chalcopyrite AgGaSe₂ | GLLB-SC | theoretical smallest direct gap: 1.109 eV; vs expt.: band gap 1.8 eV (powder, optical band gap)
Al5 In1 Pt1 (space group P4/mmm, No. 123) | PBEsol | volume: 18.0 Å³/atom
Cd1 F6 Li1 Rb1 (space group P312, No. 149) | r2SCAN (remark: doubtful: a missing or small moment may come from starting with too little spin, or none) | density of states within about 0.2 eV of the Fermi level: 1.090 states/eV per atom
H2 K1 Li1 Pd1 (space group I4mm, No. 107) | PBEsol | formation energy: -0.26 eV/atom
CsAlS2 (space group C2/c), +1.6% uniaxial strain along [010] | HSE06 | theoretical smallest direct gap: 4.405 eV
Al7 Au1 Ca2 (space group P-4m2, No. 115) | PBEsol | shear modulus (Hill average): 36.37 GPa | Young's modulus (Hill average): 92.30 GPa | elastic constant C11: 103.7 GPa | elastic constant C12: 38.68 GPa | elastic constant C13: 43.31 GPa | elastic constant C33: 150.5 GPa
zinc-blende CdSe (space group F-43m), +1% uniaxial strain along [110] | M08-HX | theoretical band gap: 3.72 eV; vs expt.: unstrained CdSe (zincblende, F-43m): band gap 1.7 eV (300 K)
In2 La1 Pd1 (space group Fm-3m, No. 225) | r2SCAN | density of states within about 0.4 eV of the Fermi level: 0.466 states/eV per atom
Ca1 La2 N1 Sn1 (space group P4/mmm, No. 123) | r2SCAN | volume: 25.7 Å³/atom
F2 Rb1 (space group I4/mmm, No. 139), under uniaxial strain of +2% in the [100] direction | PBEsol | volume: 18.7 Å³/atom
calcite CaCO₃ (space group R-3c, No. 167) | MN12-SX | theoretical smallest direct gap: 7.411 eV
Al2 As4 Ga5 Sb3 (space group R3m, No. 160), ε_biax = -1% in the (10-10) plane | r2SCAN | lattice constant c: 70.64 Å | density: 5.046 g/cm³ | mean distance to the nearest neighbour: 2.492 Å | shortest distance from Al to its first shell of neighbours: 2.444 Å | longest distance from Al to its first shell of neighbours: 2.652 Å | strain normal to the (10-10) plane: 0.626 %
Ru3 Ti1 (space group Pm-3m, No. 221) | WC | density of states within about 0.2 eV of the Fermi level: 1.175 states/eV per atom | mean Fermi velocity: 4.299 10⁵ m/s
Ga1 La2 Te1 (space group R-3m, No. 166) | vdW-DF3-opt1 | density of states within about 0.2 eV of the Fermi level: 0.692 states/eV per atom | mean Fermi velocity: 3.348 10⁵ m/s
MgZn3O4 (space group P-4m2), on the lattice of CdZn3O4 | r²SCAN0 | theoretical smallest direct gap: 3.711 eV; vs expt.: MgZn3O4 (alloy, P63mc): band gap 3.83 eV (film, optical absorption)
Al7 Cd1 La2 (space group P4mm, No. 99) | PBEsol | shear modulus (Hill average): 30.86 GPa | Young's modulus (Hill average): 81.09 GPa | elastic constant C11: 94.29 GPa | elastic constant C12: 51.02 GPa | elastic constant C13: 63.92 GPa | elastic constant C33: 116.4 GPa